First-principles data

compound	space group	system	functional	remark	result	expt.
orthorhombic lanthanum yttrium oxide	Pnma, no. 62	under biaxial strain of +2.4% in the (001) plane, other dimensions fixed	evGW0@PBEsol	-	calculated lowest direct band-gap energy E_dir 7.791 eV	-
ClCs2I3Sr	Immm, no. 71	lattice fixed to that of Cs2CaI3Cl	DFT (LDA)	-	calculated lowest direct band-gap energy E_dir 3.765 eV	-
Li2HfCl6 (lithium hafnium chloride)	P-31m, no. 162	lattice fixed to that of Li2HfBr6	DD-r2SCANH	-	calculated lowest direct band-gap energy E_dir 7.827 eV	-
AgNaSe4Y2	P2/m, no. 10	at p = 2 GPa	WC	-	calculated lowest direct band-gap energy E_dir 1.837 eV	-
ScAlCO	R-3m	-	DFT-PBEsol	-	calculated lowest direct band-gap energy E_dir 1.268 eV	-
Al3As4In2P	I-4m2, no. 119	at p = 8 GPa	r2SCAN+D3(BJ)	-	calculated lowest direct band-gap energy E_dir 1.529 eV	-
AlB3P3Sb	Cm, no. 8	-	DFT-PBEsol	-	calculated lowest direct band-gap energy E_dir 0.230 eV	-
AtCl3	Cmc21	+1.8% shear strain between [100] and [001]	HSE06+D3	doubtful: it relaxed to a cell whose proportions differ from the given one's by over 8%	calculated lowest direct band-gap energy E_dir 2.524 eV; strain energy per atom 0.084 meV/atom; τ 0.043 GPa	-
RaSrMgMoO6	F-43m	on the lattice of BaSrMgMoO6	r2SCANh	-	calculated lowest direct band-gap energy E_dir 3.377 eV	-
Al4As4GaP	Imm2, no. 44	-	DFT-HSE06	-	calculated lowest direct band-gap energy E_dir 2.199 eV; hole eff. mass (directional harmonic avg.) 0.252 m₀; G_VRH 46.29 GPa; aggregate Young's modulus Y (VRH) 115.9 GPa; Poisson's ratio ν_H in the Hill approximation 0.252; Vickers hardness (empirical model) 6.989 GPa	-
Hg2SSe4TeZn4	C2, no. 5	-	DD-r2SCANH	-	calculated lowest direct band-gap energy E_dir 1.443 eV	-
MgZn2Se2Te	Imm2	-	optB88-vdW+U	-	calculated lowest direct band-gap energy E_dir 1.220 eV	-
AlCu2InS4	I-42m, no. 121	[001] axis strained uniaxially by -4.5%	DFT-HSE06	-	calculated lowest direct band-gap energy E_dir 1.725 eV; strain energy per atom 6.702 meV/atom; uniaxial stress (tension positive) -2.287 GPa	-
LaSe3Y	Pnma, no. 62	-	DFT-r2SCAN	-	calculated lowest direct band-gap energy E_dir 2.224 eV	-
PtS2 (platinum disulfide)	Fd-3m, no. 227	-	AM05	-	calculated lowest direct band-gap energy E_dir 1.394 eV	-
MgTe (magnesium telluride)	F-43m, no. 216	biaxial ε_∥ = +0.8%, (001) plane	DFT-HSE06	-	calculated lowest direct band-gap energy E_dir 3.201 eV	unstrained MgTe (F-43m): band gap = 3.6 eV